Simulation summary

When Ba2YSb2 (Ibam) is calculated with r2SCAN+rVV10, the volume is 40.8 Å³/atom. We ran r²SCAN on AuCaScSe3 (P21/m) and found that its volume is 22.8 Å³/atom. We ran r2SCAN+rVV10 on Cs3I6K2Na (C2/m) and found that its volume is 47.2 Å³/atom. We ran r²SCAN on Ba3Ca2O12SrW2 (P1) and found that its volume is 14.6 Å³/atom. When UFe2B6 (Immm) is calculated with r²SCAN, the volume is 8.8 Å³/atom. We ran r²SCAN on AgBa5Zn4 (P4/mmm) and found that its volume is 34.1 Å³/atom. We ran r²SCAN on RhY2Zn (Amm2) and found that its volume is 22.3 Å³/atom. When AlPd12Pt3 (P4/mmm) is calculated with r²SCAN, the volume is 14.9 Å³/atom. When Ag3Cs4F12K (I4/mmm) is calculated with r²SCAN, the volume is 18.5 Å³/atom. When IMnO2 (R-3m) is calculated with r2SCAN+U, the volume is 15.3 Å³/atom. When BiLa4Sb2Te (P2/m) is calculated with r2SCAN+rVV10, the volume is 34.9 Å³/atom. When KNiVO4·H2O (Pmn21) is calculated with r2SCAN+U, the volume is 11.4 Å³/atom. We ran r²SCAN on Pd2Te2Y7 (Imm2) and found that its volume is 27.7 Å³/atom. When Al2Mn (Cmcm) is calculated with r²SCAN, the volume is 14.1 Å³/atom. We ran r2SCAN+U on Ge2MnO6Zn (C2/c) and found that its volume is 12.3 Å³/atom. We ran r²SCAN on AlO12P4Tl (C2/m) and found that its volume is 14.3 Å³/atom. We ran r²SCAN on AuFeNb2 (P4/mmm) and found that its volume is 16.1 Å³/atom. When As2SbY3 (Immm) is calculated with r2SCAN+rVV10, the volume is 26.1 Å³/atom. When CuFe2La5 (I4/mcm) is calculated with r²SCAN, the volume is 27.5 Å³/atom. We ran r²SCAN on FePdPt2 (P4/mmm) and found that its volume is 14.5 Å³/atom. When MnTiO3 (C2/m) is calculated with r2SCAN+U, the volume is 11.7 Å³/atom. Experimentally, MnTiO3 (R-3) has a volume of 10.89 Å³/atom (diffraction). When As4Hf2NiPd3Zr (Pm) is calculated with r²SCAN, the volume is 17.5 Å³/atom. When Zr3NiRh2 (Cmmm) is calculated with r²SCAN, the volume is 17.2 Å³/atom. When MnS3SbTl (P21/m) is calculated with r2SCAN+rVV10, the volume is 26.5 Å³/atom.